Rb2LiHg3F12 (space group R-3) was studied in hybrid DFT (HSE06), where its calculated least direct gap equals 3.23 eV and its calculated band gap with spin-orbit coupling equals 2.17 eV.

Within HSE06 + spin-orbit coupling, AgIn₅S₄Se₄ (space group P4̄2m) is found to have a undoped carriers of each sign (600 K) of 4.5e+14 per cm³.

The 193Ir Mössbauer spectrum of BaIr₂ (space group P6/mmm) was studied in DFT (r2SCAN), where its quadrupole splitting (Ir) equals 2.69 mm/s, its field gradient Vzz (Ir) equals 16.2 ×10²¹ V/m² and its field gradient's asymmetry (Ir) equals 0.67.

Within HSE06 + spin-orbit coupling, holes in CaAu2O4 (space group I41/a) is found to have a highest power factor over relaxation time (300 K) of 11 ×10¹⁰ W/(m K² s), a highest power factor over relaxation time (600 K) of 27 ×10¹⁰ W/(m K² s) and a highest power factor over relaxation time (900 K) of 33 ×10¹⁰ W/(m K² s).

CuEuO₆Se₂ (space group C2/c) was studied in hybrid DFT (HSE06), where its calculated band gap equals 0.15 eV.

CoPd₇ (space group Fm3̄m) was studied in DFT (r2SCAN), where its unscreened plasma energy of free electrons equals 6.42 eV, its lowest plasmon equals 7.69 eV, its plasmonic quality −ε1/ε2 at 633 nm equals 0.76, its sunlight absorbed by an opaque piece equals 27 %, its daylight through a 10 nm film equals 23 % and its mean interband ε2 from 800 to 2500 nm equals 42.

Within r²SCAN+rVV10, N₄PaSr₄ (space group C2/m) is found to have an electron mass (along b) of 1.3 m_e and an electron mass (along c) of 11 m_e.

Bi₅Ge₂O₁₂ (space group C2/m) was studied in DFT (r2SCAN), where its net moment equals 0.00 μB per atom.

Within r²SCAN+rVV10 with HSE06 band edges, W(110)/LaScO₃(010) is found to have an electron barrier of 2.25 eV.

gillespite-type CrO₁₀Si₄Sr (at a temperature of 300 K) was studied in r²SCAN+U, where its lattice thermal conductivity within one 100 nm grain (a) equals 2.1 W/(m K), its lattice thermal conductivity within one 100 nm grain (b) equals 2.1 W/(m K) and its lattice thermal conductivity within one 100 nm grain (c) equals 0.95 W/(m K).

AcAsSe (space group P4/nmm) was studied in r²SCAN+rVV10, where its energy of formation equals -1.72 eV per atom.

Within GW (G0W0 from HSE06), Cu3AsS4 (space group Pmn21) is found to have a calculated least direct gap of 1.15 eV, a calculated band gap with spin-orbit coupling of 1.15 eV and a calculated least direct gap with spin-orbit coupling of 1.15 eV. As measured, Cu3AsS4 (Pmn21) has a smallest direct gap of 1.44 eV (optical and photocurrent spectra) and a band gap of 1.3 eV (enargite).